{"compound": "NiCoO3", "space_group": "R3", "method": "r²SCAN+U", "bulk modulus B [GPa]": 219}
{"compound": "PaMo3O10", "space_group": "P6mm", "method": "r²SCAN+U", "bulk modulus B [GPa]": 147}
{"compound": "Mg2AsBr", "space_group": "I-42d", "method": "r²SCAN", "bulk modulus B [GPa]": 34}
{"compound": "rock-salt BaSe", "method": "r²SCAN+rVV10", "bulk modulus B [GPa]": 41, "measured": "bulk modulus 43.4 GPa"}